Calculated properties

Calculations on Ruddlesden–Popper Cs3Cd2Cl7 with GGA-PBEsol yield a calculated Eg of 2.42 eV. When Cs3Cd2Cl7 (Ruddlesden-Popper n=2, I4/mmm) is measured, the optical gap is 4.7 eV (nanostructure, diffuse reflectance UV-vis).

Calculations on HgB2C8N8 [P-3m1] (+3% biaxial strain in the (0001) plane, other dimensions held) with HSE06+D3 yield a calculated Eg of 6.58 eV.

With LDA+SOC, we obtain for AlTe [Fm-3m] (+1.5% uniaxial strain along [001]) a calculated Eg of 0.00 eV.

Calculations on SiTeI [#12] with HSE06+D3(BJ) yield a calculated Eg of 1.84 eV.

Calculations on Zn2TiPbO6 [#146] with N12 yield a calculated Eg of 1.90 eV.

Calculations on Zr2VW [#166] with HSEsol yield a calculated Eg of 0.00 eV.

Calculations on Ag2GaBSSe3 [#1] ((001) in-plane biaxial strain of +2%) with DD-RSH-CAM yield a calculated Eg of 2.45 eV.

Calculations on CuTlO2 [#166] with HISS (remark: doubtful) yield a calculated Eg of 1.19 eV.

With HSE12s, we obtain for LaYO3 [#11] (fixed LaScO3 cell) a calculated Eg of 4.81 eV.

With PBEsol+SOC, we obtain for AgHg2GaO4 [#121] a calculated Eg of 0.00 eV.

With DFT-LDA, we obtain for wolframite-type GaTaO4 (under uniaxial strain of +1% in the [100] direction, other dimensions fixed) a calculated Eg of 3.39 eV. In experiments on unstrained GaTaO4 (P2/c), the band gap is 4.61 eV (powder, diffuse reflectance).

With N12-SX, we obtain for SnO2 [#4] a calculated Eg of 3.81 eV. Experimentally, SnO2 (P42/mnm) has a band gap of 3.5 eV (approximate).